First-principles data

Compound & Space group & Case & Theory & Result & lab value \\
\hline
YGaS$_3$ & Pnma & - & MACE-MPA-0+D3(BJ) (machine-learned potential) & lowest zone-center optical phonon frequency (negative if imaginary) 23.76 cm-1 & - \\
C$_5$H$_4$O$_3$ & P2$_1$/c & 4 GPa & r²SCAN+D3(BJ) & atomic volume 8.1 A^3/atom & C5H4O3 (P21/c) at ambient pressure: volume 10.32 Å³/atom (293 K, diffraction) \\
AgC$_5$N$_6$H$_3$ & P2$_1$/c & under uniaxial strain of +2.4% in the [001] direction, other dimensions fixed & r2SCAN & average distance from each atom to its closest neighbor 1.291 angstrom; d$_{min}$(H–first shell) 1.082 angstrom; distance from hydrogen to the furthest atom in its first coordination sphere 1.085 angstrom & - \\
ScAg3As2O8 & C2/m & +1.6% biaxial strain in the (100) plane & HSE06 & distance from scandium to the furthest atom in its first coordination sphere 2.147 angstrom; out-of-plane strain ε$_⊥$ for the (100) orientation -1.397 % & - \\